DFT results

[PW91] PtCoNi6 (space group P4/mmm): magnetic moment per atom = 0.74 Bohr magnetons per atom
[PBE+D3] litharge (plumbous oxide): volume per atom = 21.2 A^3/atom; vs lab value: volume 19.84 Å³/atom (diffraction)
[DFT-PBE] PtNi3 (space group C2/m), -1% uniaxial strain along [010]: DOS near E_F (about ±0.2 eV) = 1.655 states/eV per atom, spin polarization ratio near the Fermi energy = -68.28 %, maximum site-projected spin moment = 0.702 μ_B, energy difference ΔE with respect to the unstrained lattice = 0.891 meV per atom, stress along the uniaxial loading direction (positive for tension) = -2.295 GPa
[DFT-PBE] TiZr2Al (space group R-3m), [11-20] axis strained uniaxially by +1.6%: lattice parameter along the a axis = 4.824 Å, c-axis length = 11.77 Å, density = 5.341 g/cc, average nearest-neighbour interatomic distance = 2.936 Å, shortest Al–neighbor distance in the first coordination shell = 2.952 Å, maximum distance from Al to its first-shell neighbors = 2.970 Å
[DFT-PBEsol] cubic perovskite AlBiO3: ΔE_f = -2.08 eV per atom
[GFN1-xTB (tight binding)] W2S3Se (space group P-3m1) (remark: doubtful: it relaxed to a cell whose proportions differ from the given one's by over 8%): energy relative to the P3m1 ordering = 4.253 meV per atom
[DFT-PBE] germanium(II) selenide, 2D form: lattice parameter along the a axis = 3.978 Å, b = 4.274 Å, average nearest-neighbour interatomic distance = 2.541 Å, distance between the outermost atomic planes = 2.603 Å
[DFT-PBEsol] W6RhPt (space group P4/mmm): DOS near E_F (about ±0.2 eV) = 0.868 states/eV per atom
[PET-MAD-S 1.6 (machine-learned potential)] zinc-blende indium monoantimonide (space group F-43m): volume per atom = 35.0 A^3/atom; vs lab value: volume 33.98 Å³/atom (diffraction)
[MACE-MPA-0 (machine-learned potential)] CoFePtNi9 (space group P4mm): stiffness matrix element C44 = 131.7 GPa
[PET-MAD-S 1.6 (machine-learned potential)] Y4P2Te3 (space group P-43m): volume per atom = 36.2 A^3/atom
[DFT-PBEsol] BiAs3Se3Te3, 2D form, cell parameters taken from BiSb3Se3Te3 (remark: doubtful: the gap is so narrow that the bands may be inverted): m_h* (harmonic average over directions) = 0.540 m0